First-principles data

zincite (zinc(II) oxide), [112̄0] axis strained uniaxially by -0.75% | GLLB-SC | calculated lowest direct bandgap: 2.312 eV [experiment: unstrained ZnO (wurtzite, P63mc): band gap 3.37 eV (bulk)]
Te₅Tl₂ (I4/m) | HSE06@PBE | calculated lowest direct bandgap: 0.617 eV
BaO₆SrZr₂ (P4/mmm), under biaxial strain of -4.5% in the (001) plane | DFT (LDA) | calculated lowest direct bandgap: 3.209 eV
beta-gallium(III) nitride | AM05 | calculated lowest direct bandgap: 1.744 eV [experiment: band gap 3.3 eV (zincblende, low temperature)]
alpha-cristobalite SiO2 (P43212), -1% uniaxial strain along [110] | PBE0@PBE | calculated lowest direct bandgap: 8.048 eV [experiment: unstrained SiO2 (P42/mnm): optical gap 8.75 eV (single crystal, 290 K, optical absorption threshold)]
quartz-type BPO4 (P3121), +2% biaxial strain in the (0001) plane | BLYP+D3 | calculated lowest direct bandgap: 7.368 eV
HfSn3S2Se6 (P3m1), +1.6% biaxial strain in the (0001) plane | DFT (LDA) | calculated lowest direct bandgap: 0.811 eV
MgNa₂Se₂ (Ibam), [001] axis strained uniaxially by +1.2% | LAK | calculated lowest direct bandgap: 3.163 eV
Ti2PbSnO6 (R-3) | DFT (PBEsol) | calculated lowest direct bandgap: 1.900 eV
Pb₆SSe₃Te₂ (P3m1) | DFT (PBE) | calculated lowest direct bandgap: 0.419 eV
AsIMg₂ (R3m) | HSE03 | calculated lowest direct bandgap: 1.291 eV
AsGa₄Sb₃ (P4̄3m), with the lattice vectors of Ga₄Sb₃P | DFT (r2SCAN) | calculated lowest direct bandgap: 0.429 eV [experiment: unstrained GaAs0.25Sb0.75 (alloy, F-43m): band gap 0.68 eV (polycrystal, 300 K, optical)]
Ge₅P₆Si, atomically thin sheet, under an in-plane biaxial strain of +4.8% | HSE06+D3(BJ) | calculated lowest direct bandgap: 2.021 eV
Pb2BiTaO6 (Amm2), -2.25% biaxial strain in the (001) plane, other dimensions held | DFT (PBEsol) | calculated lowest direct bandgap: 1.530 eV
MgO₂Zn (P3m1), under biaxial strain of +0.5% in the (0001) plane | HSE06@PBE | calculated lowest direct bandgap: 3.700 eV [experiment: MgO2Zn (alloy, P63mc): band gap 4.5 eV (film)]
AgH₈Li₃N₄ (I4̄) | WC | calculated lowest direct bandgap: 2.101 eV
Al₃Ga₃In₂N₈ (Pm), ordered Pm structure with 43% unlike-atom pairs | DFT (PBEsol) | calculated lowest direct bandgap: 1.006 eV
BaCaTi2O6 (Pmm2) | DFT (PBE) | calculated lowest direct bandgap: 2.738 eV
AlGaSb₂ (Cm), [001] axis strained uniaxially by +0.8% | PBE0@PBE | calculated lowest direct bandgap: 1.552 eV
Mo2SeTe3 (P3m1), -2.25% biaxial strain in the (0001) plane | DFT (PBE) | calculated lowest direct bandgap: 0.959 eV
Al₂BiLaO₆ (R32), under an applied pressure of 7.5 GPa | DFT (PBE) | calculated lowest direct bandgap: 3.018 eV
Cs₂Te₃ (Cmc2₁), shear strain of +2.25% between the [100] and [010] directions | DFT (r2SCAN) | calculated lowest direct bandgap: 0.900 eV
La₂LuO₆Y (P3m1), (0001) biaxial strain, ε∥ = -2.25%, ε⊥ = 0 | DFT (PBEsol) | calculated lowest direct bandgap: 4.254 eV
Sc3InAlN5 (R3m), +1% biaxial strain in the (0001) plane | optB88-vdW | calculated lowest direct bandgap: 1.453 eV